First-principles data

r²SCANh predicts that monoclinic Al<sub>5</sub>Mg<sub>3</sub>ScC<sub>6</sub> [Cm, monoclinic] has a static ε<sub>r</sub> of 25.3.
r²SCAN+U, with HSE06's ε∞ gives monoclinic InFeF<sub>5</sub> [C2/c, monoclinic] a static ε<sub>r</sub> of 7.9.
r²SCAN predicts that tetragonal Ti<sub>2</sub>Hf<sub>3</sub>GeO<sub>12</sub> [I4<sub>1</sub>/a, tetragonal] has a static ε<sub>r</sub> of 28.2.
r²SCAN predicts that monoclinic TiGaLiGeO<sub>6</sub> [Cm, monoclinic] has a static ε<sub>r</sub> of 20.7.
r²SCAN+rVV10 predicts that trigonal HfSe<sub>2</sub>O<sub>6</sub> [P-3, trigonal] has a static ε<sub>r</sub> of 10.5.
r²SCAN+U, with HSE06's ε∞ predicts that triclinic V<sub>2</sub>GaMnO<sub>8</sub> [P-1, triclinic] has a static ε<sub>r</sub> of 20.7.
r²SCAN+rVV10 gives orthorhombic SnCdNa<sub>2</sub>S<sub>4</sub> [Pmn2<sub>1</sub>, orthorhombic] a static ε<sub>r</sub> of 6.8.
r²SCAN gives tetragonal Ba<sub>2</sub>RbSiO<sub>4</sub>F [I4/mcm, tetragonal] a static ε<sub>r</sub> of 12.3.
r²SCAN+U, with HSE06's ε∞ predicts that triclinic VFeO<sub>4</sub> [P-1, triclinic] has a static ε<sub>r</sub> of 32.8.
r²SCAN+U, with HSE06's ε∞ predicts that Na4SrFe3(PO4)4 [Pm] has a static ε<sub>r</sub> of 14.2.
r²SCAN predicts that orthorhombic ZrRb<sub>2</sub>As<sub>2</sub> [Ibam, orthorhombic] has a static ε<sub>r</sub> of 12.5.
In the lab, NbAgO3 (Pbcm) shows a static permittivity of 120 (powder, dielectric measurement at 1 MHz). HSE06 predicts that rhombohedral NbAgO<sub>3</sub> [R3c, rhombohedral] has a static ε<sub>r</sub> of 40.9.
r²SCAN predicts that rhombohedral BAsO<sub>3</sub> [R3c, rhombohedral] has a static ε<sub>r</sub> of 7.7.
In the lab, Al2O3 (R-3c) shows a static permittivity of 9 (corundum, 298 K, at 60 Hz). r²SCAN gives alpha-Al<sub>2</sub>O<sub>3</sub> [R-3c, rhombohedral] a static ε<sub>r</sub> of 9.9.
r²SCAN+rVV10 gives orthorhombic InSi<sub>2</sub>P [Pmn2<sub>1</sub>, orthorhombic] a static ε<sub>r</sub> of 12.4.
PBEsol gives monoclinic TiAlGaBeO<sub>6</sub> [Cm, monoclinic] a static ε<sub>r</sub> of 40.8.